Calculated properties

## CuAu-ordered GaAlN2 [P-4m2, no. 115], +3% equibiaxial strain in (110), other strain components zero
PBEsol+D3 results
calculated band gap E_g: 2.3 eV

## hexagonal close-packed La, biaxial ε_∥ = +1.6%, (0001) plane
PET-OMat-S (machine-learned potential) results
remark: without LO-TO splitting
highest-frequency Γ mode without LO–TO splitting: 43 cm-1

## PdCoOS [R3m], -2% biaxial strain in the (11-20) plane
LAK results
remark: doubtful
density of states within about 0.2 eV of the Fermi energy: 0.163 states/eV per atom

## KCdWNbO6 [F-43m, no. 216]
r2SCAN results
mass per unit volume: 6.978 g/cc
average nearest-neighbor distance: 2.130 Å
unit-cell parameter a: 7.932 Å
mean bond length between the Cd site and its 12 nearest neighbours: 2.804 Å

## Al8P3As5 [Cm, no. 8], ordering with Cm symmetry, 46% of pairs unlike
PET-MAD-S 1.6 (machine-learned potential) results
bulk modulus B_0: 72 GPa

## RuSi2 [Fm-3m, no. 225], lattice parameters set to CoSi2 values
WC results
electronic density of states at the Fermi level N(E_F): 0.670 states/eV per atom

## Al3InP4 [P-43m, no. 215], biaxial ε_∥ = +1%, (001) plane
WC results
calculated lowest direct band-gap energy E_dir: 1.516 eV

## Ta2Nb2WC5 [R-3m, no. 166]
PBE results
remark: doubtful: it includes the strain energy of another functional's geometry
formation energy from the elements: -0.5 eV per atom

## CdInAlO4 [R3m, no. 160], biaxial ε_∥ = +1.5%, (0001) plane
SevenNet-l3i5 (machine-learned potential) results
elastic strain energy: 3.661 meV per atom
⟨σ_∥⟩ (tension positive): 2.997 GPa

## AuAgSn2 [P3m1, no. 156]
PET-OMat-S (machine-learned potential) results
atomic volume: 24 Å^3/atom

## LaTe [P63mc]
PET-MAD-S 1.6 (machine-learned potential) results
Debye temperature derived from elastic moduli: 116.5 K
measured: LaTe (NaCl type, Fm-3m): Debye temperature = 175 K (calorimetric, from specific heat at helium temperatures)

## In2GaAlN4 [Pm], +3% biaxial strain in the (010) plane, other dimensions held
PBE results
calculated band gap E_g: 0.4 eV

## cubic perovskite CsPbF3
PBEsol results
atomic volume: 22 Å^3/atom
measured: volume = 21.77 Å³/atom (diffraction)

## FeB2 [Pnma, no. 62], biaxial ε_∥ = +1%, (010) plane
PET-OMat-S+D3(BJ) (machine-learned potential) results
elastic strain energy: 2.974 meV per atom
⟨σ_∥⟩ (tension positive): 6.612 GPa

## SnZrSi2O8 [Amm2, no. 38], under 1.5 GPa pressure
PBEsol results
atomic volume: 11 Å^3/atom

## AgO [P4_2/mmc, no. 131], biaxial ε_∥ = +1.5%, (001) plane
PBEsol results
strain along the (001) plane normal: -1.531 %

## BAs, freestanding sheet
r2SCAN results
minimum optical phonon frequency ω_min at the Γ point (imaginary modes negative): 195.1 cm-1

## Pb2ZrTiO6 [Pmm2, no. 25], under 15 GPa pressure
r2SCAN results
calculated band gap E_g: 2.7 eV

## PtGa4 [Fmmm, no. 69]
revTPSS results
atomic volume: 18 Å^3/atom

## KNaWCl6 [F-43m]
PBEsol results
density of states within about 0.2 eV of the Fermi energy: 0.998 states/eV per atom

## Sc3GaH12 [R-3m, no. 166]
PBEsol results
remark: without LO-TO splitting
highest-frequency Γ mode without LO–TO splitting: 1817 cm-1

## LiBiSe3 [R-3c]
PBE results
density of states within about 0.2 eV of the Fermi energy: 0.604 states/eV per atom

## SnPbSi [P3m1, no. 156], lattice parameters set to SnGeSi values
PBE results
density of states within about 0.4 eV of the Fermi energy: 0.186 states/eV per atom

## NbNiAl2 [I-4m2, no. 119]
PBEsol results
density of states within about 0.2 eV of the Fermi energy: 0.864 states/eV per atom
mean Fermi velocity ⟨v_F⟩: 2.873 10⁵ m/s

## Ga7P2As5 [R3m, no. 160]
GFN1-xTB (tight binding) results
atomic volume: 24 Å^3/atom

## HfZrO4 [P21], -1.6% biaxial strain in the (100) plane
PBE results
remark: doubtful
effective mass of electrons: 1.69 m0

## ScInAlN3 [P3m1], +2% biaxial strain in the (0001) plane, other dimensions held
PET-OMat-S (machine-learned potential) results
elastic strain energy: 12.63 meV per atom
⟨σ_∥⟩ (tension positive): 8.939 GPa

## ZrTiSn2S8, freestanding sheet, +1.5% in-plane biaxial strain
LDA results
CBM depth below vacuum: 6.6 eV

## HfTi2VS8 [P2/m, no. 10]
r2SCAN results
atomic volume: 19 Å^3/atom

## 4H-Ge, biaxial ε_∥ = -2.4%, (0001) plane
GFN1-xTB (tight binding) results
atomic volume: 24 Å^3/atom
measured: unstrained Ge (Fd-3m): volume = 22.64 Å³/atom (298 K, diffraction)

## TaS2, sheet, +2.4% biaxial strain in its plane
PBEsol results
average nearest-neighbor distance: 2.480 Å
out-of-plane distance between the outermost atoms: 3.067 Å
minimum first-shell distance around S: 2.480 Å
largest S–ligand distance in the first coordination shell: 2.480 Å

## Sn2FeTaO6 [Fm-3m, no. 225]
PBEsol results
remark: not the ground state
net magnetization: 0.5 Bohr magnetons per atom